Formula & Symmetry & System & Functional & Remark & Result & measured \\
\hline
wurtzite MgTe(11-20) slab & - & 9.2 Å thick layer & LDA & - & electron affinity (EA) 3.66 eV & - \\
Hf3Rh3SiGe2 & P-6 & - & MACE-MPA-0 (machine-learned potential) & - & cell volume per atom 16.5 Å3/atom & - \\
ordered CuGa0.5Al0.5O2 & P-3m1 & Cd incorporated on the Ga sublattice (Cd_{Ga}), 1 out of 4 & PBEsol & - & total spin moment per cell 1.004 μ_B; max. atomic spin moment m_s 0.089 μ_B & - \\
In6Se5S & Cm & - & PET-OMat-S+D3(BJ) (machine-learned potential) & - & polycrystalline shear modulus in the Voigt-Reuss-Hill approximation 13.97 GPa; modulus of elasticity (Hill average) 35.81 GPa & - \\
TiGeSi(110) slab & F222 & 8.4 Å thick layer & PBE & - & DOS near E_F (about ±0.2 eV) 0.559 states/eV per atom & - \\
Ga5PAs4 & Cm & - & r2SCAN & - & length of lattice vector a 13.18 Å; length of lattice vector b 3.978 Å; length of lattice vector c 9.737 Å & - \\
WMo7N8 & Pmm2 & - & PBEsol & - & ΔE_f -0.58 eV/atom & - \\
FeB-type HfSi(100) slab & Pnma & 6.8 Å thick layer & r2SCAN & - & DOS near E_F (about ±0.2 eV) 0.401 states/eV per atom & - \\
Sc2Ge2S5 & P-3m1 & free-standing 2D crystal, N = 2 layers & HSE06 & - & electron affinity (EA) 4.80 eV & - \\
Sn3V2O8 & C2 & free-standing 2D crystal, N = 2 layers & rev-vdW-DF2 & - & cleavage energy E_cl 0.34 J/m^2 & - \\
TlPbI3(110) slab & Cmcm & 13.1 Å thick layer & PBEsol & - & electron affinity (EA) 3.66 eV & - \\
LiGaSe2 & - & slab cut parallel to the (11-20) plane, ≈8-Å-thick layer with the outermost Se substituted by S, indices in the ordered crystal's lattice basis & PBEsol & - & computed energy band gap 1.36 eV & - \\
HgZnS2 & R3m & - & r2SCAN & - & length of lattice vector a 3.978 Å; length of lattice vector c 19.85 Å & - \\
GeSb2Se4 & R3m & - & r²SCAN+rVV10 & - & computed smallest direct gap 0.480 eV & - \\
FePtSi2 & P21 & - & PBEsol & - & ΔE_f -0.54 eV/atom & - \\
LaSH(100) slab & P4/nmm & 4.1 Å thick layer & revPBE+D3(BJ) & - & ionization potential 5.16 eV & - \\
WMoPt3Al7 & P312 & - & r2SCAN & - & DOS near E_F (about ±0.4 eV) 0.395 states/eV per atom & - \\
CdHgBeTe3 & P3m1 & - & PBE & - & cell volume per atom 31.9 Å3/atom & - \\
pyrite FeS2 & Pa-3 & - & PBEsol & doubtful: it includes the strain energy of another functional's geometry & ΔE_f -0.71 eV/atom & formation enthalpy -178.2 kJ/mol (pyrite, 298.15 K) \\
ordered Hg0.5Cd0.5(11-20) slab & R-3m & 7.1 Å thick layer & PBE & - & ⟨d_NN⟩ 3.030 Å; distance between the top and bottom atomic planes of the slab 5.960 Å; shortest nearest-neighbor distance 2.975 Å & - \\
scheelite-type NaO4I & I41/a & (001) surface, 8.5 Å film & HSEsol & - & ionization potential 9.60 eV & - \\
PbSbS2Br(100) slab & C2/m & 6.8 Å thick layer & PBE & doubtful: it includes the strain energy of another functional's geometry & surface energy 0.23 J/m^2 & - \\
RhCuAl2 & P4/mmm & - & RPBE & - & DOS near E_F (about ±0.2 eV) 0.296 states/eV per atom; mean Fermi velocity ⟨v_F⟩ 7.130 10⁵ m/s & - \\
TaWMo(010) slab & Fmm2 & 9.1 Å thick layer & PBEsol & - & DOS near E_F (about ±0.2 eV) 0.795 states/eV per atom & - \\
Hf2NbZr2N5 & C2/m & - & SevenNet-0 (machine-learned potential) & - & bulk modulus K 290 GPa & - \\
In4Al3P5As2 & Cm & - & revPBE & - & computed widest band gap in the vicinity of the Fermi level 0.965 eV; computed electronic gap between occupied and empty levels 0.965 eV & - \\
Rh2O3(II)-type In2O3(010) slab & - & 8.3 Å thick layer & PBEsol & - & ionization potential 6.39 eV & In2O3 (Ia-3): ionisation energy 8.15 eV \\
BaAg2S2 & P-3m1 & K incorporated on the Ba sublattice (K_{Ba}), doped with 25% potassium & r2SCAN & - & computed widest band gap in the vicinity of the Fermi level 1.339 eV; computed electronic gap between occupied and empty levels 0.000 eV & - \\
Nb2AlC MAX phase & - & Si incorporated on the Al sublattice (Si_{Al}), 1 in every 8, with -0.75% equibiaxial strain parallel to (0001) in the ordered crystal's frame & PBE & doubtful & substitution energy 0.06 eV & - \\
Ga2AsBi & C222 & under -1.5% of biaxial strain in the (110) plane (on the ordered crystal's own axes) & PBE & - & length of lattice vector a 5.996 Å; length of lattice vector b 6.175 Å; length of lattice vector c 6.049 Å & - \\
alpha-GeS & - & free-standing 2D crystal, N = 2 layers & PBE0@PBE & - & computed smallest direct gap 2.793 eV & bulk GeS (Pnma): smallest direct gap 1.59 eV (single crystal, 295 K, photoreflectance) \\
ordered Mg0.25Cd0.75Te(11-20) slab & R3m & 11.5 Å thick layer & PBEsol & - & ionization potential 5.38 eV & - \\